First-principles data

Cd6ZnS2Se5 (R3m), neutral Cd vacancy (site 1 of 6), pure-element reservoirs, 42-atom supercell / PBEsol / formation energy: 3.21 eV
CrFe4Rh intermetallic (F-43m), neutral Rh-on-Cr antisite, pure-element reservoirs, 24-atom supercell / PBEsol (remark: doubtful) / formation energy: -0.06 eV
La4Zr3ScBi2Sb2 (C2) / HSE06 / volume: 28.8 Å^3/atom
palladium tin sulfide PdSnS (Pca21), neutral interstitial Sn, pure-element reservoirs, 24-atom supercell / MS0 (remark: doubtful: it includes the strain energy of another functional's geometry) / formation energy: 4.08 eV
ordered Ba0.5Sr0.25Ca0.25 (F-43m) / HSE06 / N(E) within ~0.4 eV of EF: 1.215 states/eV per atom
GdCuCd (P-62m), (10-10) surface, 19.2 Å film / HSE06 / calculated VBM–CBM gap: 0.00 eV
ScZr3Ru4 intermetallic (R-3m), (10-10) surface, d_slab = 3.9 Å / PBEsol / vacuum work function: 3.59 eV
D019 WIr3 / r²SCAN / a-axis length: 5.520 angstrom / unit-cell parameter c: 4.404 angstrom / ρ: 21.73 g/cm3 / mean nearest-neighbour (NN) spacing: 2.717 angstrom / separation of the closest pair of atoms: 2.717 angstrom; vs experiment: a = 5.496, c = 4.39 Å (diffraction)
GaTeSiAs (P3m1) / vdW-DF-C09 / hole effective mass (harmonic mean over directions): 0.185 m₀
manganese iron fluoride MnFe2F8 (I-42m), (101) surface, d_slab = 8.7 Å / HSE06 (remark: not the ground state; doubtful: the result may have an error that comes from the set-up or the analysis) / largest atomic spin magnetic moment: 4.402 μ_B
NaSr3Sb2H (Immm), (010) surface, d_slab = 12.2 Å / r²SCAN / ionisation energy: 2.50 eV
ScPt2Ag (I4/mmm) / SCAN+rVV10 / N(E) within ~0.4 eV of EF: 0.327 states/eV per atom